DFT results

Within PET-OMat-S (machine-learned potential), SiGe [R-3m] (+3% biaxial strain in (10-10), no Poisson relaxation) (remark: without LO-TO splitting) is found to have a highest phonon wavenumber at q = 0 (without LO–TO splitting) of 449 cm⁻¹. Experiment gives Si0.5Ge0.5 (diamond-type random alloy, Fd-3m) a highest zone-centre phonon of 490 cm⁻¹ (film, 300 K, Raman scattering).
ZrCl4 [C2/c] was studied in PET-OMat-S+D3(BJ) (machine-learned potential), where its average volume per atom equals 27.4 Å³ per atom. Experimentally, ZrCl4 (P2/c) has a volume of 27.82 Å³/atom (diffraction).